| Crystal | Symmetry | lab value | Theory | V/N [Å³ per atom] |
|---|---|---|---|---|
| K₂Ba₂FeNb₃O₁₂ | R3m, no. 160 | - | r2SCAN+U | 13.2 |
| CsZnSF | Cmcm | - | DFT-HSE06 | 24.6 |
| Ba₃In₂Ge₄ | P31m, no. 157 | - | DFT-r2SCAN | 30.5 |
| LiAl₇ | P4/mmm, no. 123 | - | DFT-r2SCAN | 16.0 |
| CdTa2O6 | R3 | - | r2SCANh | 12.8 |
| TiVTc₂ | Fm3̄m, no. 225 | - | DFT-r2SCAN | 14.1 |
| TiGe2 | P6222 | TiGe2 (Fddd): volume = 15.97 Å³/atom (diffraction) | DFT-r2SCAN | 15.8 |
| Y₂MnTe₇ | Cmcm, no. 63 | - | r2SCAN+rVV10 | 30.4 |
| CdAl₂SiAs₄ | I4̄, no. 82 | - | DFT-r2SCAN | 23.4 |
| Mg3B17N14 | P-6m2 | - | DFT-r2SCAN | 10.5 |
| Cs₂CdGeTe₄ | C2/c, no. 15 | - | r2SCAN+rVV10 | 41.4 |
| Ti7B10N2 | P-6m2 | - | DFT-r2SCAN | 8.7 |